DFT results

formula & symmetry & theory & remark & formation enthalpy [eV atom⁻¹] & expt. \\
\hline
Zn₂SnCdTe₄ & No. 12 & DFT-HSE06 & - & -0.32 & - \\
Cu₂STe & No. 115 & PET-OMat-S (machine-learned potential) & - & -0.13 & - \\
Rb2LiAlCl6 & Fm-3m & DFT-HSE06 & - & -1.89 & - \\
Al₄Ga₂Sr & No. 65 & DFT (LDA) & - & -0.23 & - \\
3R-MoTe₂ & - & DFT (LDA) & - & -0.21 & MoTe2 (P21/m): formation enthalpy -84 kJ/mol, or -0.2902 eV/atom (powder, 298.15 K, quoted from O'Hare and Hope) \\
RbPN₂ & No. 227 & PET-OMat-S (machine-learned potential) & - & -0.51 & - \\
MgCd₂STe₂ & No. 119 & PET-OMAD-S+D3(BJ) (machine-learned potential) & - & -0.54 & - \\
HgIn2Se4 & P-42m & PET-OMAD-S (machine-learned potential) & - & -0.43 & - \\
Fe3Co4Ga & P4/mmm & optB88-vdW & doubtful: it includes the strain energy of another functional's geometry & -0.11 & - \\
GaKO₂ & No. 33 & DFT-HSE06 & - & -1.90 & - \\
Zr₃S₅Se & No. 8 & HSE06+D3(BJ) & - & -1.81 & - \\
Zn₃MgCsSb₃ & No. 25 & DFT-PBEsol & - & -0.22 & - \\
RuLa₂C & No. 71 & MACE-MPA-0 (machine-learned potential) & - & -0.21 & - \\
Hf₃WSe₈ & No. 187 & r2SCAN+rVV10 & - & -1.11 & - \\
GaCuIrMg & No. 216 & BLYP & - & -0.33 & - \\
Mo₂TiSi₂C₅ & No. 160 & DFT-r2SCAN & - & 0.00 & - \\